formula  symmetry  method  volume [Å3/atom]  experiment
HfH2S2  C2/m  rVV10  18.9  -
ordered Hf0.5Ti0.5RhSi  Pmn21  r2SCAN+SOC  15.0  -
silver antimony disulfide  Pnma  PET-OMat-S (machine-learned potential)  24.6  AgSbS2 (C2/c): volume 23.17 Å³/atom (diffraction)
Sn4Te3Se  Pm-3m  DFT (LDA)  29.7  -
LaScCu3Ni  P3m1  DFT-PBEsol  17.2  -
Mg3PdIn  C2/m  SevenNet-l3i5 (machine-learned potential)  21.1  -
Ba2Ca2P2O  I4/mmm  SevenNet-0 (machine-learned potential)  25.9  -
Zr3Se2  I4/mmm  DFT-PBEsol  20.8  -
SrZnIn3  Fmm2  DFT-r2SCAN  25.9  -
SrAg2GeS4  I222  DFT-HSE06  22.8  -
SnO2  Fd-3m  DFT-PBEsol  14.9  SnO2 (P42/mnm): volume 11.91 Å³/atom (diffraction)
V3AgS6  R-3  PET-OMat-S (machine-learned potential)  18.5  -
In2Ga4TeS3Se2  Cm  rev-vdW-DF2  25.9  -
ordered In0.25Al0.75As0.75Sb0.25  P3m1  DFT-r2SCAN  25.8  -
Zr2Sc4CoBi2  Amm2  MACE-MPA-0 (machine-learned potential)  22.3  -
Ir5Au  P2/m  DFT-PBEsol  14.5  -
Hf2Co2In  P4/mbm  r2SCAN+rVV10  16.3  -
copper zinc tin selenide  C2  mBEEF  23.4  Cu2ZnSnSe4 (I-42m): volume 22.93 Å³/atom (diffraction)
α-digallium tetrabromide  Pnna  DFT-r2SCAN  32.6  -
FePt2  I41/amd  PET-OMat-S (machine-learned potential)  13.9  -
TiMoAg3Al3  Pmmm  PET-OMAD-S (machine-learned potential)  15.9  -
Y3PtPd2In3  P-62m  DFT-PBEsol  21.2  -
NbW  Cmmm  DFT-PBEsol  16.4  -
AuSnAs  P3m1  DFT-r2SCAN  21.7  -
SrSn2Se3  Pmc21  PET-OMAD-S (machine-learned potential)  27.2  -
InGa2P2As  Imm2  PET-OMAD-S (machine-learned potential)  22.6  -
Ag2Au2Sn  Cm  SOGGA  17.6  -
PdAgZn2  Fm-3m  r2SCAN+D3(BJ)  14.3  -
AgGa2AsS2  F222  PET-OMat-S (machine-learned potential)  22.8  -
ordered Sr0.75Ca0.25Ag2Al2  I4mm  HISS  22.0  -
TaAl6  I4/mmm  DFT-PBEsol  16.2  -
Pb4Sn2S2TeSe3  Amm2  DFT-PBEsol  28.0  -